First-principles data

| Crystal | Symmetry | Case | experiment | Theory | Remark | Result |
|---|---|---|---|---|---|---|
| Pt2Sn | I4/mmm | - | - | r²SCAN, harmonic | - | softest optical mode frequency at the Γ point (r2SCAN, negative for an unstable mode) 100 cm⁻¹; r2SCAN wavenumber of the highest optical mode at Γ excluding the non-analytical term 202 cm⁻¹; minimum r2SCAN phonon frequency at cell-doubling zone-boundary points (negative if imaginary) 17 cm⁻¹; frequency of the most unstable phonon mode from r2SCAN (negative, or 0 if all modes are stable) 0 cm⁻¹; r²SCAN maximum phonon frequency ω_max 221 cm⁻¹; r²SCAN mean phonon frequency 121 cm⁻¹ |
| Dy2O3 | P-3m1 | - | Dy2O3 (Ia-3): band gap 4.9 eV (optical edge) | HSE06 | 4f levels left out | computed VBM–CBM gap 5.77 eV |
| Cs2Ba(TeO3)2 | R-3m | - | - | r2SCAN | - | net magnetic moment μ 0.00 μB per atom |
| La2SiO5 | P21/c | - | - | Meep, on r²SCAN with the gap of HSE06 | - | flat-lens zone efficiency η under 365 nm illumination 45.5 % |
| Sm2Sn2O7 | Fd-3m | - | - | HSE06 | - | lattice contribution to the thermal conductivity at 300 K, maximum over all directions (Boltzmann transport, HSE06) 3.82 W/mK |
| Hf3Ni3Sb4 | I-43d | - | - | r²SCAN+rVV10 | - | net magnetic moment μ 0.00 μB per atom |
| Lu2O2(O2) | C2/m | - | - | r2SCAN | - | density ρ 9.47 g/cm^3; ΔE vs. competing phases 25 meV atom⁻¹; E_coh per atom 6.53 eV/atom |
| Ba4Mo3O10 | I4/mmm | - | - | r²SCAN+U, with PBEsol+U's ε∞ | - | highest Γ-point phonon frequency including LO–TO splitting 650 cm⁻¹; width of the negative-permittivity region between 770 and 1250 cm⁻¹ 0 cm⁻¹ |
| Zn2MnTa2O8 | C2/c | - | - | r2SCAN | - | highest magnetic moment on any atom 4.17 μB; magnetic polarization J 0.00 T; energy gain of the FM state over the most stable alternative spin configuration -9 meV per magnetic atom |
| BaCu2O2 | I41/amd | - | - | r²SCAN+U | - | formation energy per atom -1.57 eV/atom |
| Li2PbHfF8 | I-4 | gap: HSE06, wavelength: 589, thickness: 500 | - | r²SCAN with spin-orbit coupling, by independent particles and with the shift to HSE06's gap, at 589 nm | - | refractive index n at 589 nm with SOC (below the direct band gap) 1.634; Δn at 589 nm (with SOC, for hν < direct Eg) 0.013 |
| Nb4V2Si5 | Ibam | (010) surface | - | r2SCAN | - | workfunction 4.29 eV |